First-principles data

compound; space group; case; method; remark; result; expt.
Ir2MgTa; I4/mmm, #139; (2 1 3) slab; r2SCAN meta-GGA; -; surface formation energy 2.3 J m-2; -
Al3FeMn2; P4/mmm, #123; (1 0 2) slab; r2SCAN meta-GGA; -; surface formation energy 1.7 J m-2; -
Pr3Ni4Ge4; Immm; -; r2SCAN meta-GGA; -; formation energy per atom -0.7 eV per atom; -
Cu2O5Y2; Pna21, #33; -; r2SCAN+U; the magnetic order is undecided; "maximum atomic magnetic moment μ_max 0.67 Bohr magnetons; magnetization 0.00 T; FM stabilisation energy against the most favourable competing order 0.0 meV per magnetic atom"; -
BNbW; Cmcm, #63; (1 3 1) slab; r2SCAN meta-GGA; -; surface formation energy 3.5 J m-2; -
AgCu2SbSe4; I-42m, #121; H_i; the study of a defect (r2SCAN, against HSE06's band edges); -; E_f(defect) at EF = (EV + EC)/2 for the most favorable chemical potentials 1.22 eV; -
Ta2NbC2; C2/c; (11-1) surface; r2SCAN meta-GGA; -; surface formation energy 2.6 J m-2; -
Hg2SnSiP4; I-4; interstitial N; r2SCAN meta-GGA; -; "relaxation volume Ω_rel of an interstitial nitrogen atom 16.3 Å3; Δμ_tot of the cell upon incorporation of a single N atom 1 Bohr magnetons"; -
hexagonal Gd2O2S; -; -; r2SCAN+rVV10; -; formation energy per atom -3.5 eV per atom; formation enthalpy = -1744 kJ/mol (powder, average of compiled experimental values)
Ca4N4Ti; P-1, #2; -; the study of doping limits (r2SCAN, against HSE06's band edges); -; n-type doping limit below the CBM -0.75 eV; -
MgS; F-43m, #216; -; r2SCAN meta-GGA; -; "density 2.06 g/cm3; cohesion energy 3.98 eV per atom"; "MgS (Fm-3m): cohesive energy = 185 kcal/mol (298 K); MgS (cubic, Fm-3m): density = 2.68 g/cm³ (298 K)"
Bi2La4Te; I4/mmm, #139; -; r2SCAN+rVV10; the magnetic order is undecided; magnetization M 0.0 μ_B/atom; -